| Formula | Symmetry | Case | observed | Method | Remark | Result |
|---|---|---|---|---|---|---|
| Li7Sn2 | P-3m1 | - | Li7Sn2 (Cmmm): volume = 17.84 Å³/atom (diffraction) | DFT-r2SCAN | - | volume 17.8 Å³/atom |
| Eu2ScNbO6 | C2/m, No. 12 | - | - | DFT-r2SCAN | - | density 6.90 g/cm³; energy above competing phases 7 meV/atom; cohesive energy 6.59 eV/atom |
| β-Li3PO4 | Pmn21 | gap: HSE06, wavelength: 589, thickness: 500 | - | r2SCAN with independent particles and HSE06's gap, where absorption reaches 1 per μm | by direct transitions alone, 0.76 eV above the indirect gap | photon energy at which absorption reaches 1 per μm 8.77 eV |
| LiGd4O2N3 | P3m1 | - | - | DFT-r2SCAN | - | magnetic moment 2.80 μB/atom |
| NaCaYF6 | Imm2 | - | - | DFT-HSE06 | - | computed band gap 9.24 eV |
| BaLa2O4 | P63/mmc | - | - | DFT-r2SCAN | - | formation energy -3.42 eV/atom |
| ScB2CO6 | P1, No. 1 | - | - | DFT-HSE06 | - | computed least direct gap 4.79 eV |
| Cr3WO6 | R3, No. 146 | - | - | r2SCAN+U | - | largest atomic moment 2.50 μB; magnetisation 0.00 T; lead of parallel spins over the best other order -110 meV per magnetic atom |